Simulation summary

GaAuSiSe₄ (I-4)
functional: PET-OMAD-S (machine-learned potential)
lowest optical phonon at the zone centre (negative if imaginary): 34.05 cm⁻¹

Pd₇InAu₄ (P-43m)
functional: HSE06
density of states within about 0.4 eV of the Fermi level: 0.464 states/eV per atom
highest zone-centre vibration of the computed cell: 185.7 cm⁻¹

AlBN₂ (R3m), under 6 GPa
functional: PBEsol
static dielectric constant: 9.6

Nb2S5 (C2/m)
functional: PBEsol+DMFT
largest lasting moment of a d shell in the paramagnet: 0.000 μB
largest instantaneous moment of a d shell: 1.657 μB

SnCdNaRbS₄ (I-4)
functional: r²SCAN
hole mass (harmonic mean over directions): 1.002 m_e

stannite SnZnAg₂S₄, under biaxial strain of +0.5% in the (001) plane
functional: CAM-B3LYP
calculated band gap: 4.06 eV

ZnMgK₂STe₂ (Cm)
functional: PBEsol
static dielectric constant: 10.0

YLiC (F-43m)
functional: LDA
mean electron effective mass: 1.52 electron masses

Pt2Mg3In (Pn-3m)
functional: MS-PBEl
volume: 20.8 Å³ per atom

YAuAl2 (Cmcm)
functional: r²SCAN
volume: 19.3 Å³ per atom

Mo₇Ta (Im-3m)
functional: HSE06
density of states within about 0.2 eV of the Fermi level: 0.416 states/eV per atom

K3F2Br (Immm), +4.5% uniaxial strain along [100], other dimensions held
functional: SG4
calculated band gap: 4.62 eV

Zn₄CaS₅ (I-4m2)
functional: PBEsol
mean electron effective mass: 0.20 electron masses

Ca₃STe₂ (I4/mmm)
functional: SCAN+rVV10
volume: 29.3 Å³ per atom

ZrBaAsPO₈ (Cm), (001) in-plane biaxial strain of -2.4%, no out-of-plane cell relaxation
functional: HSE06
calculated band gap: 6.03 eV

Ti2SnGeO8 (Cmmm)
functional: PET-OMAD-S (machine-learned potential)
bulk modulus: 207 GPa

ZnAu₄In₃ (P4/mmm), lattice parameters set to Mg₃Au₄Zn values
functional: LDA
calculated band gap: 0.00 eV

NaPH₂ (Imm2)
functional: PBEsol
remark: without LO-TO splitting
highest zone-center phonon frequency: 2249 cm⁻¹

Ge₃Se₂Te (C2/c)
functional: PET-MAD-S 1.6 (machine-learned potential)
lowest optical phonon at the zone centre (negative if imaginary): -108.1 cm⁻¹

VP₄ (C2/c), under biaxial strain of -2.4% in the (100) plane
functional: PET-OMat-S (machine-learned potential)
volume: 15.2 Å³ per atom

Ga5PSb4 (I-4)
functional: r²SCAN
lattice constant a: 9.465 Å
lattice constant c: 5.992 Å
density: 5.361 g/cm³
mean distance to the nearest neighbour: 2.514 Å

Sn6SSeTe4 (P3m1), on the lattice of Ge6SSeTe4
functional: rVV10
lowest optical phonon at the zone centre (negative if imaginary): 39.02 cm⁻¹

Ca4ClF3At4 (I-42m)
functional: r2SCAN+D3(BJ)-ATM
mean electronic relative permittivity: 4.015
long-wavelength refractive index (mean over directions): 2.004
birefringence (extraordinary less ordinary index): -0.142

ZnMg₃RbPAs₂ (Pmm2)
functional: PBEsol
formation energy: -0.55 eV per atom

SnPb₄Te₅ (I4/mmm)
functional: HSE06
volume: 34.1 Å³ per atom

ScClI2 (C2/m)
functional: PET-MAD-S 1.6+D3(BJ) (machine-learned potential)
volume: 35.7 Å³ per atom

TiNi₄Ge₃ (Im-3m)
functional: HSE06
formation energy: -0.27 eV per atom

CuCs₄KO₂Se (P4/mmm)
functional: WC
mean electron effective mass: 0.46 electron masses

ZnSrO₂ (R-3m)
functional: PBEsol+D3(BJ)+U
calculated band gap: 2.29 eV
experiment: ZnSrO2 (Pnma): band gap 3.95 eV (nanostructure, optical absorption edge)

CoFe₂ (P-3m1), (0001) in-plane biaxial strain of +3%, no out-of-plane cell relaxation
functional: HSE06
calculated band gap: 0.00 eV

CoGe (Pnma), under biaxial strain of -2% in the (010) plane
functional: PBEsol+DMFT
largest lasting moment of a d shell in the paramagnet: 0.186 μB
largest instantaneous moment of a d shell: 1.369 μB
mass enhancement of the quasiparticles: 1.371

ordered Rb₂NaAs₀.₅P₀.₅ (P-6m2)
functional: PBEsol
remark: without LO-TO splitting
highest zone-center phonon frequency: 157 cm⁻¹